Computed values

NOClF4 [I4cm], at 3 GPa / DSH / computed energy band gap 6.5 eV
AlB2N2P [#119], under an applied pressure of 20 GPa / LDA / computed energy band gap 0.8 eV
Ga3CdSc2 [#156] / optB88-vdW / computed energy band gap 0.0 eV
Ta6GaSb [Pm-3] / LAK / computed energy band gap 0.0 eV
GaAgTi2 [#225], in the unit cell of Sc2AgGa / HSE06 / computed energy band gap 0.0 eV
In2CuLaSi [#44] / HSE06 / computed energy band gap 0.0 eV
LiNbO3-type ZnGeO3 [R3c], -1% uniaxial strain along [11-20] / r2SCAN+D3(BJ) / computed energy band gap 2.5 eV
Sr2Ga2Al2TeS7 [Cm] / WC / computed energy band gap 2.6 eV
CrNb2Ti [#123] / HSE06 / computed energy band gap 0.0 eV
AgRbSe [#129] / HSE06 / computed energy band gap 1.4 eV
Ag2CsRbTe2 [#12] / HSE06 / computed energy band gap 1.3 eV
Ni3IrZr2 [#166] / LAK / computed energy band gap 0.0 eV
HgPtF6 [#148] / PBEsol / computed energy band gap 1.8 eV
In2GaAl3Sb6 [P31m] / evGW0@PBEsol / computed energy band gap 1.0 eV
InCoIrLu [#44] / HSE06 / computed energy band gap 0.0 eV
Mo2N [#58] / HSE06 / computed energy band gap 0.0 eV [measured: Mo2N (phase not stated): band gap 0 eV (a metal, no gap)]
half-Heusler RuHfSb / vdW-DF2 / computed energy band gap 0.0 eV
Sn2Ge2S3Se [#8], (001) biaxial strain, ε = -2% / BLYP / computed energy band gap 0.0 eV
Ca2Rh3As [R-3m], +0.5% biaxial strain in the (0001) plane / HSE06 / computed energy band gap 0.0 eV
MgCsRbBrCl3 [#107], (001) biaxial strain, ε = +2% / DD-r2SCANH / computed energy band gap 7.8 eV
Cd4ZnS4Se [R3m] / HSE06 / computed energy band gap 2.1 eV
AlGa3InP5 [#160] / HSE06 / computed energy band gap 1.9 eV
GaZn2AgTe4 [#121] / HSEsol+SOC / computed energy band gap 1.3 eV
CaAuPdGe2 [I-4m2] / HSE06 / computed energy band gap 0.0 eV
CdCsAs [#129] / LDA / computed energy band gap 0.2 eV
AlCuCl4 [#82] / HSE06 / computed energy band gap 4.6 eV [measured: AlCuCl4 (P-42c): optical gap 4.3 eV (powder, diffuse reflectance edge)]
Mo2Ti3Si3C8 [#156] / SCAN / computed energy band gap 0.0 eV
TiMo [#221] / HSE06 / computed energy band gap 0.0 eV
Mg3ZrPt4 [Im-3m] / MS-PBEl / computed energy band gap 0.0 eV
Zr3S2Se3Te [#156] / r2SCAN-L / computed energy band gap 0.0 eV
TiLi2K2Se4 [#21] / RS-DDH+SOC / computed energy band gap 3.4 eV
SrSi2 [#194] / HSE06 / computed energy band gap 0.0 eV [measured: SrSi2 (SrSi2 type, P4332): band gap 0.04 eV (thermal gap from carrier density at 180-300 K, Hall carrier density)]